DFT results

According to PBE0@PBE, the (001) surface of Ta3N5 (space group Cmcm) (10.3 Å film) has a calculated bandgap energy of 3.03 eV.

At the HSEsol level, lonsdaleite (C) shows a calculated bandgap energy of 4.23 eV. In the lab, C (diamond, Fd-3m) shows a band gap of 5.47 eV (undoped).

At the PBEsol level, the (112̄0) surface plane of Mg₃P₂ (space group P3̄m1) (6.2-Å-thick slab) shows a calculated bandgap energy of 0.66 eV. Experimentally, bulk Mg3P2 (Ia-3) has a band gap of 1.6 eV (approximate value).

At the HSE06 level, a sheet of alpha-V2O5 (space group Pmmn) (2 layers) shows a calculated bandgap energy of 3.35 eV. Measurements on bulk V2O5 (orthorhombic layered (Pmmn)) find an optical gap of 2.3 eV (single crystal, 300 K, transmission EELS).

At the revPBE+D3(BJ) level, In3GaP3As (space group Pm) shows a calculated bandgap energy of 0.19 eV.

At the r2SCAN level, the (010) surface plane of LaAsTe (space group Pnma) (4.1-Å-thick slab) shows a calculated bandgap energy of 0.53 eV.

According to r2SCAN+rVV10, SnGeSTe (space group R3m) has a calculated bandgap energy of 0.23 eV.

According to r2SCAN, BAs (space group P-6m2) has a calculated bandgap energy of 0.68 eV. Experiment gives BAs (cubic, F-43m) a band gap of 1.81 eV.

According to r2SCAN, La₂Zn₆Sn₂Ge (space group Amm2) has a calculated bandgap energy of 0.00 eV.

At the PBE+D3(BJ) level, an ultrathin sheet of rhombohedral BiI₃ (space group R3̄) (3 ML) shows a calculated bandgap energy of 2.41 eV. When BiI3 (6-layer polytype, R-3) is measured, the band gap is 2.8 eV (film, 1 layer, scanning tunnelling spectroscopy).

At the PW91 level, Tl₂ZnCl₄ (space group P2₁) shows a calculated bandgap energy of 3.96 eV.

At the PBE+D4 level, In4AlGaP6 (space group P1) shows a calculated bandgap energy of 1.05 eV.

At the HSE06 level, Ga2Al4P2SbAs3 (space group P1) shows a calculated bandgap energy of 1.86 eV.

At the vdW-DF-C09 level, PdPtGe (space group Pm) shows a calculated bandgap energy of 0.00 eV.

At the HSE06@PBE level, HfSSe (space group P3m1) shows a calculated bandgap energy of 1.37 eV.

According to HSE06, the (110) surface plane of YLuN₂ (space group P4/mmm) (7.1-Å-thick slab) has a calculated bandgap energy of 1.23 eV.

At the GLLB-SC level, a sheet of α-HgI2 (space group P42/nmc) (2 layers) shows a calculated bandgap energy of 2.65 eV. When bulk HgI2 (tetragonal, P42/nmc) is measured, the band gap is 2.13 eV (300 K, direct).

At the PBE level, the (110) surface plane of face-centered cubic Sn (8.5-Å-thick slab) shows a calculated bandgap energy of 0.00 eV. When bulk Sn (α (gray tin), Fd-3m) is measured, the band gap is 0.0 eV (zero-gap).

According to B3LYP, cubic CdS (space group F4̄3m) has a calculated bandgap energy of 2.53 eV. In experiments on it, the band gap is 2.42 eV (sphalerite, 298 K).

According to HSE06@PBE, the (100) surface plane of GeSiO₄ (space group Cmmm) (9.2-Å-thick slab) has a calculated bandgap energy of 4.23 eV.

According to HSE06+D3(BJ), the (100) surface plane of Zr₄CP₄ (space group I4/mmm) (9.2-Å-thick slab) has a calculated bandgap energy of 0.21 eV.

According to PBE, the (101) surface plane of tetragonal BaFe₂As₂ (3.8-Å-thick slab) (remark: doubtful) has a calculated bandgap energy of 0.00 eV. As measured, bulk BaFe2As2 (phase not stated) has a band gap of 0 eV (a metal, no gap).

According to HSE06@PBE, Na₄MgZnSi₂O₈ (space group P1) has a calculated bandgap energy of 5.38 eV.

At the PBE0@PBE level, tetragonal CsAuCl₃ perovskite (remark: doubtful: the step to a band edge, which was taken from another method's bands, may not hold here) shows a calculated bandgap energy of 1.42 eV.